Simulation summary

According to DFT-PBE, cubic boron arsenide has a calculated smallest direct gap of 3.264 eV. As measured, BAs (F-43m) has a smallest direct gap of 4.12 eV (zinc blende, 300 K, spectroscopic ellipsometry).

At the vdW-DF-cx level, AlInO<sub>3</sub> (space group R3c) shows a calculated smallest direct gap of 2.437 eV.

According to HSE06@PBE, a nanosheet of alpha-platinum dioxide (space group P-3m1) (2 layers) has a calculated smallest direct gap of 3.550 eV.

According to HSEsol, SnSiO<sub>4</sub> (space group C2) has a calculated smallest direct gap of 4.458 eV.

According to revPBE, the (110) surface plane of YCaAsS (space group P4/mmm) (8.5 Å film) has a calculated smallest direct gap of 0.414 eV.

At the DFT-PBE level, MoWO<sub>6</sub> (space group Pmn2<sub>1</sub>) shows a calculated smallest direct gap of 2.125 eV.

According to HSE06@PBE, Ga2AlAs3 (space group Imm2) has a calculated smallest direct gap of 1.619 eV.

According to r²SCAN+D3(BJ), Janus SnSSe (space group P3m1) has a calculated smallest direct gap of 1.662 eV.